Computed values

* AgGaO2 (space group P63/mmc), at the lattice parameters of AgAlO2: GGA-PBEsol (remark: without LO-TO splitting) highest zone-center phonon frequency 760 cm-1; vs observed: unstrained AgGaO2 (3-layer polytype, R-3m): highest zone-centre phonon = 674 cm⁻¹ (powder, Raman)
* Sb2GaN3 (space group P3m1): PW91 (remark: doubtful) density of states within about 0.4 eV of the Fermi level 0.295 states/eV per atom
* Pb3SnTi2O9 (space group P4mm): GGA-PBE density 7.505 g/cm³, mean distance to the nearest neighbour 2.036 Å, lattice constant a 3.864 Å, lattice constant c 14.52 Å, mean distance from the Sn site to its 5 nearest neighbours 2.053 Å
* InTe (space group C2/m): PBE+D3(BJ) density 6.595 g/cm³, mean distance to the nearest neighbour 2.880 Å, lattice constant a 12.39 Å, lattice constant b 4.454 Å, lattice constant c 4.712 Å, β of the conventional cell 110.2 °; vs observed: InTe (tetragonal, I4/mcm): density = 6.29 g/cm³
* CoPtNi2Al4 (space group I4/mmm), ε_biax = -1.5% in the (001) plane, all other strains zero: GGA-PBE density of states within about 0.2 eV of the Fermi level 0.511 states/eV per atom, spin polarisation near the Fermi level -22.37 %, largest spin moment on one atom 0.775 μB, energy relative to the unstrained cell 7.370 meV/atom, mean in-plane stress, positive in tension -5.775 GPa
* SiSn (space group F-43m): DFT-LDA energy relative to the C222 structure -169.1 meV/atom
* CaMg2PBi (space group P3m1): PBE0@PBE computed smallest direct gap 1.904 eV
* Cs5LiSe3 (space group P-62m), pressurized to 2 GPa: HSE06@PBE computed band gap 2.18 eV
* Ni3Ag3Sn2 (space group Pmm2): r²SCAN (remark: doubtful: it includes the strain energy of another functional's geometry) formation energy 0.11 eV/atom
* Cu3Au-type Ni3Pt: EAM (force field) longitudinal speed of sound in a polycrystal 4.757 km/s, transverse speed of sound in a polycrystal 2.283 km/s, elastic Debye temperature 339.0 K
* InBNP (space group P3m1): DFT-LDA density of states within about 0.2 eV of the Fermi level 0.358 states/eV per atom
* MgZnHfSnO6 (space group R3), -1.2% strain applied along the [0001] axis: GGA-PBEsol computed smallest direct gap 3.171 eV